Simulation summary

At the PBE+D3(BJ) level, BiSb₃Se₄Te₂ in No. 6 (+0.8% biaxial strain in the (001) plane) shows a longest center-to-vertex distance in the Bi coordination polyhedron of 3.183 Å and an εzz (z normal to the (001) plane) of -0.865 %.
At the PET-OMat-S (machine-learned potential) level, Sr2PdAu3Ge4 in I212121 shows an aggregate shear-wave velocity VS of 1.583 km/s and an elastic Debye temperature θD of 190.0 K.
According to GGA-PBEsol, In3AlP4 in R3m (-2% biaxial strain in the (0001) plane) (remark: without LO-TO splitting) has a highest optical phonon frequency at Γ of 436 cm^-1.
According to GGA-PBEsol, WMo2N3 in C2/m has a D(E) averaged from about 0.4 eV below to about 0.4 eV above EF of 0.452 states/eV per atom.
At the r²SCANh level, Sr₂TiSnO₆ in No. 123 (on the lattice of Ba2TiSnO6) shows a computed bandgap energy of 3.05 eV.
According to GGA-PBEsol, Co₇NiSi₈ in No. 146 (+1.5% biaxial strain in the (0001) plane) has a unit cell dimension a of 6.301 Å, a cell parameter along the c axis of 15.09 Å, a mass per unit volume of 6.683 g/cm^3, an average nearest-neighbor distance ⟨dNN⟩ of 2.314 Å, a shortest Co nearest-neighbour distance of 2.291 Å and a longest center-to-vertex distance in the Co coordination polyhedron of 2.773 Å.
At the DFT-LDA level, Ga₃N₂Sb in No. 156 (remark: doubtful) shows a D(E) averaged from about 0.2 eV below to about 0.2 eV above EF of 0.196 states/eV per atom.
According to revPBE, NaLaZr2O6 in Fm-3m (remark: doubtful: it includes the strain energy of another functional's geometry) has an E_f of -2.88 eV per atom.
At the GGA-PBE level, a sheet of MoReSe4 shows a work function of 4.32 eV.
At the GGA-PBE level, Na2Zn3GeAs4 in C222 shows an average volume per atom of 22.8 Å³/atom.
According to GGA-PBEsol, Pb₃HfZrTiO₉ in No. 156 has an average volume per atom of 13.6 Å³/atom.
According to GGA-PBE, NiSi in Pmmn (+1.2% biaxial strain in the (001) plane) has an average volume per atom of 11.9 Å³/atom. When unstrained NiSi (Pnma) is measured, the volume is 12.10 Å³/atom (diffraction).